Relaxed structures from a DFT study of Rh on Cd's site in CdSe (P63mc)

They can include metastable forms and reference structures, such as a clean host or a free molecule. Learned potentials proposed many of the starting structures, and made any amorphous part.

A periodic cell (Cd23RhSe24, charge +2, net moment 1 μB), relaxed in HSE06:
48
Lattice="8.6326 0 -7.0431 -4.3163 7.476 -7.0431 4.3163 7.476 7.0431" pbc="T T T"
Se 2.142 8.741 -7.952
Se 6.444 8.74 -7.982
Se 4.283 4.976 -7.922
Cd 6.523 13.667 -7.053
Cd 4.344 2.527 -6.984
Cd 2.137 6.24 -7.017
Cd 6.367 6.277 -7.031
Cd 8.631 9.928 -7.025
Cd 4.306 9.993 -7.014
Se 8.611 2.565 -4.692
Se 2.117 6.227 -4.362
Se 6.44 6.258 -4.409
Se 0.004 9.962 -4.427
Se 4.318 9.977 -4.385
Se 8.656 9.95 -4.369
Se 6.489 13.717 -4.426
Se 4.301 2.494 -4.348
Se -2.145 6.21 -4.337
Cd -2.136 8.722 -3.581
Cd 6.451 1.229 -3.546
Cd 0.008 4.933 -3.479
Cd 4.297 5.009 -3.529
Cd 8.602 5.066 -3.55
Cd 2.165 8.722 -3.513
Cd 6.477 8.741 -3.509
Cd 0.027 12.435 -3.52
Cd 8.616 12.45 -3.524
Cd 4.328 12.473 -3.528
Se 4.296 4.976 -0.883
Se 8.648 5.008 -0.913
Se 2.152 8.673 -0.865
Se 6.553 8.708 -0.865
Se 0.01 12.414 -0.878
Se 4.313 12.471 -0.884
Se 1.943 1.24 -0.798
Se 11.048 8.846 -0.779
Se -0.059 4.8 -0.697
Cd 4.348 9.953 -0.066
Rh 0.047 2.507 -0.028
Cd 4.296 2.506 -0.011
Cd 6.466 6.218 0.007
Cd 2.199 6.223 0.076
Cd 2.148 13.597 0.065
Se 4.343 9.979 2.601
Se 2.179 6.244 2.708
Se 6.479 6.224 2.652
Cd 6.443 8.7 3.495
Cd 2.217 8.761 3.483

A periodic cell (Cd23RhSe24, net moment 3 μB), relaxed in HSE06:
48
Lattice="8.6326 0 -7.0431 -4.3163 7.476 -7.0431 4.3163 7.476 7.0431" pbc="T T T"
Cd 4.318 4.986 -10.566
Se 4.299 4.976 -7.916
Se 2.143 8.728 -7.93
Se 6.466 8.705 -7.933
Cd 6.481 6.198 -7.064
Cd 4.334 2.484 -7.026
Rh 8.618 2.485 -7.038
Cd 2.144 6.232 -7.04
Cd -2.18 6.252 -7.026
Cd 4.312 9.963 -7.035
Cd 8.627 9.951 -7.04
Se 8.639 2.496 -4.508
Se 4.313 2.489 -4.376
Se -2.142 6.229 -4.375
Se 2.153 6.232 -4.39
Se 6.48 6.233 -4.411
Se 0.01 9.972 -4.404
Se 4.326 9.975 -4.389
Se 8.651 9.965 -4.39
Se 6.482 13.713 -4.408
Cd 2.148 1.257 -3.481
Cd 6.502 1.259 -3.54
Cd 0.011 4.969 -3.488
Cd 4.323 4.992 -3.528
Cd 8.634 4.969 -3.543
Cd -2.164 8.739 -3.543
Cd 2.165 8.725 -3.516
Cd 6.49 8.721 -3.522
Cd 0.01 12.459 -3.519
Cd 4.325 12.475 -3.52
Se 4.312 4.984 -0.877
Se 8.634 4.983 -0.888
Se 2.15 8.69 -0.87
Se 6.488 8.719 -0.874
Se -0.002 12.448 -0.87
Se 4.292 12.471 -0.872
Se 2.05 1.297 -0.823
Se -0.001 4.864 -0.83
Se 10.873 8.775 -0.832
Cd 4.284 2.488 -0.013
Cd 2.139 6.194 0.018
Cd 6.471 6.225 0.006
Cd 10.795 6.246 -0.019
Cd 4.312 9.963 -0.017
Se 4.326 9.973 2.63
Se 2.165 6.242 2.667
Se 6.479 6.246 2.656
Cd 2.185 8.739 3.551

A periodic cell (Cd23RhSe24, charge -1, net moment 2 μB), relaxed in HSE06:
48
Lattice="8.6326 0 -7.0431 -4.3163 7.476 -7.0431 4.3163 7.476 7.0431" pbc="T T T"
Cd 4.318 4.992 -10.564
Cd 6.393 8.769 -10.618
Se 4.29 4.973 -7.912
Se 2.158 8.725 -7.941
Se 6.442 8.759 -7.949
Cd -0.054 9.91 -7.071
Cd 4.391 2.457 -7.044
Cd 2.145 6.231 -7.044
Cd 6.431 6.274 -7.049
Cd 4.296 9.993 -7.037
Cd 8.619 9.952 -7.037
Se 8.627 2.51 -4.602
Se 4.311 2.489 -4.382
Se -2.149 6.233 -4.379
Se 2.141 6.229 -4.388
Se 6.469 6.239 -4.386
Se -0.008 9.963 -4.407
Se 4.318 9.966 -4.386
Se 8.657 9.962 -4.382
Se 6.48 13.719 -4.408
Cd 6.541 1.292 -3.567
Cd 8.632 4.913 -3.553
Cd 2.168 1.232 -3.463
Cd 4.313 4.987 -3.516
Cd 2.146 8.722 -3.513
Cd 6.49 8.723 -3.507
Cd -0.006 12.453 -3.523
Cd 4.328 12.473 -3.53
Cd -0.011 4.99 -3.426
Cd 10.82 8.735 -3.412
Se 4.268 4.963 -0.86
Se 8.64 5.006 -0.889
Se 2.154 8.702 -0.862
Se 6.502 8.707 -0.858
Se -0.014 12.44 -0.871
Se 4.334 12.408 -0.882
Se 2.13 1.148 -0.839
Se -0.091 4.972 -0.801
Se 10.953 8.827 -0.788
Rh 0.146 2.551 -0.114
Cd 2.077 6.196 0.022
Cd 6.447 6.198 -0.015
Cd 10.801 6.317 -0.036
Cd 4.328 9.928 0.027
Cd 2.176 13.641 0.012
Se 6.472 6.224 2.638
Se 2.153 6.254 2.679
Se 4.332 9.978 2.67

A periodic cell (Cd23RhSe24, charge -3), relaxed in HSE06 with forces of up to 0.16 eV/Å left:
48
Lattice="8.6326 0 -7.0431 -4.3163 7.476 -7.0431 4.3163 7.476 7.0431" pbc="T T T"
Cd 4.344 5.053 -10.649
Se 4.215 4.961 -7.983
Se 2.134 8.7 -7.943
Se 6.492 8.757 -7.785
Cd 2.077 6.194 -7.088
Cd -2.248 6.514 -7.143
Cd -0.087 9.872 -7.072
Cd 4.284 10.096 -7.141
Cd 6.364 6.19 -7.021
Rh 8.879 3.349 -6.505
Se -2.108 6.251 -4.475
Se 6.443 13.667 -4.493
Se 4.327 2.488 -4.403
Se 2.204 6.235 -4.44
Se 6.405 6.303 -4.377
Se 0.099 9.98 -4.374
Se 4.313 9.979 -4.435
Se 8.739 9.985 -4.354
Se 8.789 2.223 -4.325
Cd 8.682 4.873 -4.279
Cd 6.52 1.226 -3.597
Cd 0.026 4.932 -3.646
Cd 4.32 4.961 -3.467
Cd 6.519 8.794 -3.542
Cd 0.051 12.48 -3.453
Cd 4.327 12.457 -3.506
Cd -1.986 8.676 -3.374
Cd 2.205 8.693 -3.402
Cd 2.215 1.26 -3.308
Cd 10.924 8.878 -3.236
Se 8.612 5.021 -1.143
Se -0.226 5.066 -1.086
Se 6.478 8.756 -0.886
Se 4.19 12.453 -0.862
Se 4.372 4.949 -0.83
Se 2.163 8.413 -0.797
Se 0.01 12.433 -0.801
Se 1.848 1.573 -0.723
Se 11.05 8.91 -0.631
Cd 10.703 6.328 -0.189
Cd 4.194 9.882 -0.052
Cd 6.563 6.223 -0.036
Cd 0.157 9.897 0.012
Cd 8.727 9.917 -0.048
Cd 2.019 5.357 0.369
Se 6.517 6.273 2.642
Se 4.411 9.925 2.581
Se 2.283 6.405 2.856

A periodic cell (Cd23RhSe24, charge -2, net moment 1 μB), relaxed in HSE06:
48
Lattice="8.6326 0 -7.0431 -4.3163 7.476 -7.0431 4.3163 7.476 7.0431" pbc="T T T"
Cd 4.337 5.004 -10.579
Cd 2.156 8.719 -10.501
Cd 6.464 8.727 -10.49
Se 4.316 4.963 -7.929
Se 2.098 8.724 -7.857
Se 6.478 8.693 -7.848
Cd 6.544 6.147 -7.08
Cd 2.153 6.201 -7.062
Cd -2.178 6.34 -7.113
Cd 4.299 9.973 -7.044
Rh 8.666 2.605 -6.846
Se 4.327 2.474 -4.42
Se 2.189 6.234 -4.413
Se 6.508 6.202 -4.41
Se -2.156 6.265 -4.441
Se -0.019 9.97 -4.394
Se 4.332 9.962 -4.384
Se 8.672 9.97 -4.382
Se 6.477 13.713 -4.402
Se 8.625 2.417 -4.345
Cd -0.007 5.011 -3.558
Cd 2.16 1.276 -3.466
Cd 8.655 4.901 -3.507
Cd 4.343 4.962 -3.525
Cd 2.148 8.729 -3.535
Cd 6.508 8.698 -3.541
Cd 4.321 12.47 -3.533
Se 1.943 1.359 -0.851
Se -0.02 4.821 -0.949
Se 4.284 4.965 -0.874
Se 2.143 8.683 -0.887
Se 6.51 8.706 -0.89
Se -0.014 12.465 -0.883
Se 4.285 12.46 -0.885
Se 8.651 5.007 -0.85
Se 11.011 8.847 -0.818
Cd 4.174 2.438 -0.02
Cd 2.044 6.158 -0.042
Cd 6.447 6.206 0
Cd 10.804 6.353 -0.031
Cd 4.32 9.941 -0.037
Cd 8.738 9.904 -0.049
Cd 0.014 9.98 0.008
Se 2.132 6.248 2.631
Se 4.332 9.981 2.592
Se 6.469 6.247 2.653
Cd 4.293 4.999 3.508
Cd 2.215 8.733 3.602

A periodic cell (Cd23RhSe24, charge +1, net moment 4 μB), relaxed in HSE06:
48
Lattice="8.6326 0 -7.0431 -4.3163 7.476 -7.0431 4.3163 7.476 7.0431" pbc="T T T"
Cd 2.172 8.712 -10.586
Se 4.299 4.969 -7.923
Se 2.139 8.726 -7.94
Se 6.456 8.712 -7.93
Cd 6.448 6.212 -7.053
Cd 6.48 13.696 -7.051
Cd 4.307 2.499 -7.006
Rh 8.627 2.491 -7.027
Cd 2.145 6.23 -7.037
Cd 4.302 9.971 -7.026
Cd 8.623 9.955 -7.033
Se 8.648 2.489 -4.544
Se 4.319 2.492 -4.363
Se -2.141 6.226 -4.364
Se 2.157 6.234 -4.389
Se 6.483 6.23 -4.413
Se 0.008 9.976 -4.417
Se 4.323 9.976 -4.388
Se 8.65 9.961 -4.386
Se 6.483 13.708 -4.413
Cd 2.15 1.259 -3.509
Cd 0.028 4.959 -3.524
Cd 4.327 5.001 -3.529
Cd 8.637 4.998 -3.535
Cd -2.119 8.722 -3.523
Cd 2.166 8.725 -3.522
Cd 6.484 8.723 -3.527
Cd 0.014 12.457 -3.522
Cd 4.325 12.471 -3.516
Cd 8.632 12.455 -3.528
Se 4.308 4.991 -0.882
Se 8.628 4.991 -0.892
Se 2.135 8.69 -0.875
Se 6.495 8.715 -0.877
Se -0.006 12.452 -0.876
Se 4.295 12.471 -0.869
Se 2.015 1.301 -0.795
Se -0.023 4.829 -0.822
Se 10.91 8.809 -0.828
Cd 4.307 2.511 -0.013
Cd 2.162 6.212 0.024
Cd 6.465 6.231 0.017
Cd 4.313 9.957 -0.029
Cd 2.137 13.691 0.032
Se 4.327 9.966 2.627
Se 2.166 6.237 2.665
Se 6.481 6.247 2.668
Cd 2.184 8.739 3.527

A periodic cell (Cd23RhSe24, charge +1, net moment 2 μB), relaxed in HSE06:
48
Lattice="8.6326 0 -7.0431 -4.3163 7.476 -7.0431 4.3163 7.476 7.0431" pbc="T T T"
Cd 4.316 4.987 -10.567
Se 4.273 4.988 -7.918
Se 2.121 8.747 -7.94
Se 6.447 8.717 -7.93
Cd 4.355 2.521 -7.009
Rh 8.631 2.489 -7.028
Cd 2.126 6.245 -7.028
Cd 6.411 6.235 -7.035
Cd 8.626 9.934 -7.034
Cd 4.298 9.991 -7.034
Se 8.703 2.533 -4.55
Se 4.323 2.482 -4.364
Se -2.14 6.223 -4.355
Se 2.138 6.226 -4.373
Se 6.469 6.238 -4.396
Se 0.019 9.971 -4.41
Se 4.324 9.979 -4.391
Se 8.646 9.966 -4.383
Se 6.493 13.735 -4.416
Cd 2.138 1.246 -3.495
Cd 6.518 1.266 -3.548
Cd 0.006 4.945 -3.498
Cd 4.317 4.995 -3.529
Cd 8.628 5.006 -3.526
Cd -2.124 8.724 -3.531
Cd 2.172 8.723 -3.517
Cd 6.482 8.729 -3.52
Cd 0.021 12.457 -3.525
Cd 4.332 12.476 -3.527
Se 4.284 4.97 -0.879
Se 8.651 5.029 -0.879
Se 2.143 8.654 -0.868
Se 6.542 8.71 -0.872
Se 11.008 8.862 -0.877
Se 0 12.425 -0.879
Se 4.297 12.46 -0.881
Se 1.945 1.247 -0.79
Se -0.098 4.791 -0.791
Cd 4.329 9.94 -0.057
Cd 4.254 2.488 -0.002
Cd 2.122 6.168 0.035
Cd 6.454 6.218 0.012
Cd 10.84 6.254 -0.011
Cd 2.137 13.648 0.048
Se 4.352 9.974 2.591
Se 2.167 6.239 2.675
Se 6.484 6.242 2.657
Cd 2.206 8.756 3.467

A periodic cell (Cd23RhSe24, charge +3), relaxed in DD-RSH-CAM:
48
Lattice="8.6326 0 -7.0431 -4.3163 7.476 -7.0431 4.3163 7.476 7.0431" pbc="T T T"
Cd 2.112 8.688 -10.564
Se 4.289 4.981 -7.916
Se 6.467 8.722 -7.946
Se 2.151 8.759 -7.939
Cd 6.399 6.237 -7.052
Rh 8.597 2.5 -7.025
Cd 4.272 2.555 -6.952
Cd 2.148 6.261 -7.011
Cd 4.323 9.994 -6.993
Cd 8.642 9.951 -7.007
Cd 6.505 13.658 -7.023
Se 8.643 2.488 -4.705
Se 2.142 6.244 -4.36
Se 6.473 6.243 -4.438
Se 0.018 9.984 -4.407
Se 4.327 9.993 -4.37
Se 8.647 9.957 -4.358
Se 6.483 13.721 -4.411
Se 4.301 2.502 -4.324
Se -2.156 6.224 -4.314
Cd 0.023 4.937 -3.587
Cd 4.322 5.025 -3.542
Cd 8.616 5.083 -3.531
Cd -2.075 8.716 -3.528
Cd 2.179 8.736 -3.509
Cd 6.475 8.731 -3.518
Cd 8.605 12.448 -3.513
Cd 0.04 12.452 -3.495
Cd 4.322 12.483 -3.502
Se 4.331 5.008 -0.898
Se 8.642 5.008 -0.905
Se 2.141 8.681 -0.865
Se 6.536 8.708 -0.873
Se 0.005 12.451 -0.859
Se 4.291 12.526 -0.857
Se 0.037 4.672 -0.773
Se 11.01 8.885 -0.768
Se 1.874 1.431 -0.722
Cd 4.336 9.977 -0.094
Cd 4.358 2.58 0.026
Cd 2.258 6.244 0.08
Cd 6.481 6.239 0.051
Cd 2.12 13.638 0.1
Se 4.316 9.97 2.579
Se 2.185 6.231 2.705
Se 6.482 6.26 2.696
Cd 6.419 8.748 3.49
Cd 2.194 8.754 3.461

A periodic cell (Cd23RhSe24, charge +2, net moment 1 μB), relaxed in DD-RSH-CAM with forces of up to 0.10 eV/Å left:
48
Lattice="8.6326 0 -7.0431 -4.3163 7.476 -7.0431 4.3163 7.476 7.0431" pbc="T T T"
Se 2.143 8.741 -7.953
Se 6.443 8.741 -7.984
Se 4.283 4.976 -7.922
Cd 6.524 13.667 -7.053
Cd 4.345 2.529 -6.982
Cd 2.137 6.241 -7.017
Cd 6.367 6.278 -7.032
Cd 8.63 9.928 -7.025
Cd 4.307 9.993 -7.013
Se 8.609 2.568 -4.694
Se 2.115 6.227 -4.361
Se 6.439 6.258 -4.41
Se 8.656 9.949 -4.368
Se 0.004 9.962 -4.429
Se 4.318 9.977 -4.383
Se 6.489 13.718 -4.426
Se 4.301 2.494 -4.347
Se -2.144 6.209 -4.336
Cd 8.601 5.068 -3.551
Cd -2.136 8.722 -3.585
Cd 6.451 1.229 -3.548
Cd 0.007 4.932 -3.477
Cd 4.296 5.01 -3.529
Cd 2.164 8.722 -3.513
Cd 6.476 8.74 -3.508
Cd 0.028 12.435 -3.52
Cd 8.616 12.449 -3.524
Cd 4.328 12.474 -3.528
Se 4.296 4.975 -0.883
Se 8.65 5.008 -0.915
Se 2.151 8.672 -0.864
Se 6.556 8.708 -0.863
Se 0.01 12.414 -0.878
Se 4.314 12.472 -0.883
Se 1.943 1.236 -0.799
Se 11.051 8.848 -0.779
Se -0.062 4.8 -0.691
Cd 4.348 9.953 -0.067
Rh 0.05 2.507 -0.028
Cd 4.294 2.504 -0.014
Cd 6.466 6.217 0.007
Cd 2.198 6.221 0.077
Cd 2.148 13.598 0.065
Se 4.344 9.979 2.6
Se 2.179 6.244 2.71
Se 6.479 6.224 2.651
Cd 6.443 8.698 3.496
Cd 2.218 8.762 3.481

A periodic cell (Cd23RhSe24, charge +1, net moment 2 μB), relaxed in DD-RSH-CAM:
48
Lattice="8.6326 0 -7.0431 -4.3163 7.476 -7.0431 4.3163 7.476 7.0431" pbc="T T T"
Cd 4.303 4.995 -10.566
Se 4.259 4.985 -7.916
Se 2.137 8.749 -7.94
Se 6.45 8.713 -7.933
Cd 4.35 2.516 -7.013
Rh 8.627 2.48 -7.021
Cd 2.117 6.25 -7.017
Cd 6.387 6.238 -7.029
Cd 8.628 9.936 -7.044
Cd 4.308 9.996 -7.026
Se 8.717 2.546 -4.541
Se 4.321 2.477 -4.365
Se 2.123 6.224 -4.363
Se 6.457 6.233 -4.392
Se 0.032 9.967 -4.405
Se 4.327 9.985 -4.384
Se 8.641 9.977 -4.396
Se 6.496 13.752 -4.433
Se -2.142 6.217 -4.349
Cd 2.141 1.237 -3.477
Cd 6.525 1.279 -3.548
Cd -0.007 4.934 -3.479
Cd 4.301 4.987 -3.531
Cd 8.625 5.021 -3.519
Cd -2.113 8.722 -3.532
Cd 2.182 8.719 -3.502
Cd 6.486 8.727 -3.526
Cd 0.026 12.452 -3.526
Cd 4.34 12.492 -3.542
Se 4.282 4.961 -0.877
Se 8.65 5.027 -0.876
Se 2.149 8.649 -0.854
Se 6.539 8.706 -0.879
Se 10.975 8.862 -0.909
Se 0.001 12.43 -0.882
Se 4.302 12.461 -0.892
Se 1.975 1.234 -0.78
Se -0.108 4.799 -0.775
Cd 4.341 9.944 -0.062
Cd 4.267 2.478 0.003
Cd 2.121 6.157 0.041
Cd 6.447 6.216 0.006
Cd 10.843 6.271 -0.033
Cd 2.145 13.63 0.054
Se 4.363 9.973 2.593
Se 2.171 6.237 2.677
Se 6.482 6.244 2.652
Cd 2.2 8.762 3.43

A periodic cell (Cd23RhSe24, net moment 3 μB), relaxed in DD-RSH-CAM:
48
Lattice="8.6326 0 -7.0431 -4.3163 7.476 -7.0431 4.3163 7.476 7.0431" pbc="T T T"
Cd 4.318 4.985 -10.566
Se 4.298 4.976 -7.916
Se 2.145 8.727 -7.928
Se 6.465 8.708 -7.931
Cd 6.477 6.203 -7.063
Cd 4.329 2.485 -7.026
Rh 8.62 2.485 -7.038
Cd -2.178 6.245 -7.026
Cd 2.144 6.232 -7.04
Cd 4.312 9.963 -7.034
Cd 8.627 9.951 -7.041
Se 8.639 2.497 -4.486
Se 4.313 2.49 -4.376
Se -2.143 6.228 -4.375
Se 2.155 6.233 -4.39
Se 6.479 6.234 -4.41
Se 0.011 9.972 -4.404
Se 4.326 9.975 -4.388
Se 8.649 9.965 -4.391
Se 6.482 13.711 -4.408
Cd 2.149 1.255 -3.487
Cd 6.499 1.256 -3.537
Cd 0.012 4.971 -3.493
Cd 4.323 4.993 -3.528
Cd 8.634 4.974 -3.539
Cd -2.161 8.737 -3.54
Cd 2.166 8.725 -3.516
Cd 6.489 8.721 -3.522
Cd 0.011 12.459 -3.519
Cd 4.325 12.474 -3.521
Se 4.314 4.986 -0.876
Se 8.633 4.981 -0.886
Se 2.15 8.693 -0.87
Se 6.486 8.719 -0.875
Se -0.002 12.447 -0.87
Se 4.294 12.47 -0.873
Se 2.068 1.284 -0.831
Se -0.002 4.886 -0.837
Se 10.857 8.765 -0.838
Cd 4.289 2.489 -0.012
Cd 2.143 6.199 0.019
Cd 6.472 6.226 0.006
Cd 10.793 6.241 -0.018
Cd 4.312 9.964 -0.018
Se 4.326 9.973 2.628
Se 2.165 6.242 2.667
Se 6.48 6.245 2.655
Cd 2.183 8.738 3.546

A periodic cell (Cd23RhSe24, charge -1, net moment 2 μB), relaxed in DD-RSH-CAM:
48
Lattice="8.6326 0 -7.0431 -4.3163 7.476 -7.0431 4.3163 7.476 7.0431" pbc="T T T"
Cd 4.318 4.991 -10.564
Cd 6.395 8.767 -10.615
Se 4.288 4.974 -7.912
Se 2.161 8.724 -7.939
Se 6.442 8.761 -7.947
Cd -0.047 9.912 -7.07
Cd 4.386 2.458 -7.044
Cd 2.144 6.231 -7.044
Cd 6.426 6.277 -7.047
Cd 4.297 9.993 -7.035
Cd 8.62 9.951 -7.037
Se 8.626 2.509 -4.574
Se 4.31 2.489 -4.383
Se -2.149 6.232 -4.378
Se 2.143 6.231 -4.39
Se 6.468 6.241 -4.384
Se -0.006 9.963 -4.406
Se 4.318 9.966 -4.385
Se 8.655 9.962 -4.383
Se 6.478 13.717 -4.408
Cd 6.538 1.29 -3.565
Cd 8.632 4.916 -3.551
Cd 2.168 1.231 -3.469
Cd 4.312 4.987 -3.517
Cd 2.146 8.722 -3.513
Cd 6.49 8.724 -3.507
Cd -0.006 12.453 -3.523
Cd 4.328 12.473 -3.531
Cd -0.009 4.992 -3.432
Cd 10.816 8.735 -3.413
Se 4.27 4.964 -0.861
Se 8.639 5.004 -0.887
Se 2.156 8.705 -0.863
Se 6.499 8.708 -0.859
Se -0.015 12.438 -0.87
Se 4.335 12.406 -0.883
Se 2.155 1.135 -0.849
Se -0.091 4.998 -0.811
Se 10.931 8.816 -0.794
Rh 0.151 2.552 -0.115
Cd 2.08 6.201 0.021
Cd 6.448 6.199 -0.015
Cd 10.799 6.314 -0.035
Cd 4.328 9.928 0.028
Cd 2.177 13.634 0.013
Se 6.472 6.222 2.636
Se 2.153 6.254 2.678
Se 4.331 9.978 2.669

A periodic cell (Cd23RhSe24, charge -3), relaxed in DD-RSH-CAM with forces of up to 0.14 eV/Å left:
48
Lattice="8.6326 0 -7.0431 -4.3163 7.476 -7.0431 4.3163 7.476 7.0431" pbc="T T T"
Cd 4.342 5.055 -10.651
Se 4.224 4.969 -7.984
Se 2.124 8.704 -7.951
Se 6.487 8.743 -7.78
Cd 2.084 6.198 -7.094
Cd -2.254 6.487 -7.133
Cd -0.102 9.874 -7.071
Cd 4.277 10.087 -7.145
Cd 6.397 6.168 -7.021
Rh 8.857 3.364 -6.496
Se -2.1 6.248 -4.471
Se 6.442 13.67 -4.497
Se 4.329 2.493 -4.402
Se 2.208 6.247 -4.45
Se 6.404 6.307 -4.372
Se 0.1 9.981 -4.374
Se 4.312 9.984 -4.436
Se 8.796 2.224 -4.325
Cd 8.683 4.876 -4.268
Se 8.743 9.988 -4.345
Cd 0.041 4.932 -3.663
Cd 6.525 1.229 -3.606
Cd 4.319 4.968 -3.465
Cd 6.519 8.799 -3.541
Cd 0.043 12.484 -3.453
Cd 4.323 12.465 -3.511
Cd -1.981 8.676 -3.371
Cd 2.208 8.701 -3.396
Cd 2.21 1.264 -3.336
Cd 10.935 8.891 -3.217
Se 8.611 5.018 -1.144
Se -0.203 5.055 -1.103
Se 6.479 8.759 -0.886
Se 4.193 12.451 -0.864
Se 4.362 4.951 -0.826
Se 2.158 8.403 -0.793
Se 0.005 12.416 -0.798
Se 1.853 1.533 -0.748
Se 11.048 8.917 -0.611
Cd 10.707 6.329 -0.197
Cd 4.188 9.879 -0.064
Cd 6.556 6.223 -0.044
Cd 0.148 9.88 0.025
Cd 8.724 9.929 -0.047
Cd 2.013 5.369 0.391
Se 6.509 6.273 2.636
Se 4.41 9.924 2.567
Se 2.281 6.423 2.889

A periodic cell (Cd23RhSe24, charge -2, net moment 1 μB), relaxed in DD-RSH-CAM with forces of up to 0.12 eV/Å left:
48
Lattice="8.6326 0 -7.0431 -4.3163 7.476 -7.0431 4.3163 7.476 7.0431" pbc="T T T"
Cd 4.336 5.001 -10.579
Cd 2.142 8.709 -10.495
Cd 6.483 8.718 -10.483
Se 4.313 4.964 -7.929
Se 2.1 8.723 -7.853
Se 6.479 8.691 -7.844
Cd 2.151 6.199 -7.059
Cd 6.535 6.15 -7.076
Cd -2.181 6.329 -7.109
Cd 4.299 9.972 -7.038
Rh 8.659 2.608 -6.838
Se 4.324 2.475 -4.419
Se 2.19 6.236 -4.413
Se 6.505 6.204 -4.409
Se -2.155 6.261 -4.439
Se -0.014 9.972 -4.394
Se 4.333 9.962 -4.383
Se 8.671 9.969 -4.381
Se 6.476 13.708 -4.401
Se 8.628 2.417 -4.295
Cd -0.002 5.007 -3.578
Cd 2.156 1.277 -3.484
Cd 8.653 4.918 -3.499
Cd 4.341 4.964 -3.525
Cd 2.151 8.73 -3.535
Cd 6.507 8.7 -3.541
Cd 4.32 12.467 -3.532
Se -0.015 4.855 -0.968
Se 1.968 1.346 -0.867
Se 4.288 4.966 -0.874
Se 2.143 8.685 -0.889
Se 6.507 8.706 -0.892
Se -0.015 12.46 -0.884
Se 4.282 12.462 -0.884
Se 8.65 5.005 -0.846
Se 10.982 8.83 -0.837
Cd 4.184 2.445 -0.017
Cd 2.058 6.168 -0.04
Cd 6.447 6.21 0.001
Cd 10.805 6.342 -0.028
Cd 4.319 9.942 -0.042
Cd 8.726 9.908 -0.048
Cd 0.017 9.978 0.011
Se 2.134 6.248 2.631
Se 4.33 9.979 2.583
Se 6.471 6.247 2.653
Cd 4.295 4.999 3.508
Cd 2.213 8.734 3.585

A periodic cell (Cd23RhSe24, charge +1, net moment 4 μB), relaxed in DD-RSH-CAM:
48
Lattice="8.6326 0 -7.0431 -4.3163 7.476 -7.0431 4.3163 7.476 7.0431" pbc="T T T"
Se 4.295 4.971 -7.922
Se 2.14 8.727 -7.94
Se 6.457 8.713 -7.932
Cd 6.44 6.217 -7.053
Cd 4.305 2.504 -7.006
Rh 8.627 2.492 -7.028
Cd 2.144 6.229 -7.037
Cd 4.303 9.971 -7.024
Cd 8.623 9.955 -7.034
Cd 6.483 13.69 -7.048
Se 8.648 2.492 -4.536
Se 4.317 2.493 -4.364
Se -2.142 6.225 -4.36
Se 2.156 6.234 -4.387
Se 6.482 6.231 -4.414
Se 0.013 9.976 -4.416
Se 4.324 9.976 -4.387
Se 8.647 9.961 -4.387
Se 6.483 13.708 -4.411
Cd 6.482 1.234 -3.542
Cd 2.147 1.258 -3.515
Cd 0.025 4.958 -3.528
Cd 4.326 5.002 -3.53
Cd 8.636 5.005 -3.533
Cd -2.115 8.723 -3.526
Cd 2.167 8.726 -3.52
Cd 6.484 8.723 -3.527
Cd 0.017 12.457 -3.521
Cd 4.326 12.47 -3.515
Cd 8.631 12.454 -3.527
Se 4.309 4.989 -0.883
Se 8.629 4.99 -0.891
Se 2.136 8.689 -0.874
Se 6.498 8.715 -0.876
Se -0.004 12.451 -0.876
Se 4.294 12.471 -0.869
Se 2.018 1.29 -0.8
Se -0.021 4.842 -0.817
Se 10.907 8.799 -0.836
Cd 4.31 2.512 -0.01
Cd 2.168 6.215 0.028
Cd 6.465 6.231 0.018
Cd 4.313 9.957 -0.033
Cd 2.137 13.682 0.038
Se 4.327 9.966 2.622
Se 2.168 6.238 2.668
Se 6.482 6.247 2.667
Cd 2.183 8.742 3.516

A periodic cell (Cd23RhSe24, charge +1, net moment 2 μB), relaxed in DD-RSH-CAM:
48
Lattice="8.6326 0 -7.0431 -4.3163 7.476 -7.0431 4.3163 7.476 7.0431" pbc="T T T"
Cd 4.318 4.986 -10.567
Se 4.284 4.988 -7.918
Se 2.118 8.746 -7.928
Se 6.45 8.72 -7.929
Cd 4.352 2.524 -7.006
Rh 8.634 2.493 -7.032
Cd 2.13 6.241 -7.029
Cd 6.43 6.234 -7.042
Cd 8.628 9.935 -7.032
Cd 4.301 9.989 -7.035
Cd 6.522 13.715 -7.046
Se 8.673 2.518 -4.53
Se 4.324 2.484 -4.365
Se -2.142 6.226 -4.363
Se 2.143 6.228 -4.378
Se 6.473 6.238 -4.4
Se 0.008 9.97 -4.407
Se 4.324 9.978 -4.391
Se 8.65 9.963 -4.38
Se 6.49 13.729 -4.409
Cd 2.141 1.245 -3.503
Cd 6.51 1.259 -3.533
Cd 0.007 4.956 -3.502
Cd 4.319 4.997 -3.53
Cd 8.625 4.991 -3.534
Cd -2.144 8.727 -3.533
Cd 2.167 8.724 -3.52
Cd 6.482 8.726 -3.523
Cd 0.018 12.457 -3.524
Cd 4.329 12.473 -3.524
Se 4.286 4.973 -0.878
Se 8.65 5.026 -0.882
Se 2.147 8.661 -0.87
Se 6.541 8.71 -0.872
Se 10.991 8.84 -0.859
Se 0.002 12.427 -0.878
Se 4.298 12.462 -0.879
Se 1.965 1.249 -0.815
Se -0.077 4.819 -0.814
Cd 4.33 9.944 -0.053
Cd 4.253 2.489 0
Cd 2.124 6.177 0.034
Cd 6.458 6.217 0.012
Cd 2.139 13.663 0.041
Se 4.348 9.976 2.596
Se 2.163 6.239 2.677
Se 6.483 6.24 2.654
Cd 2.207 8.753 3.479
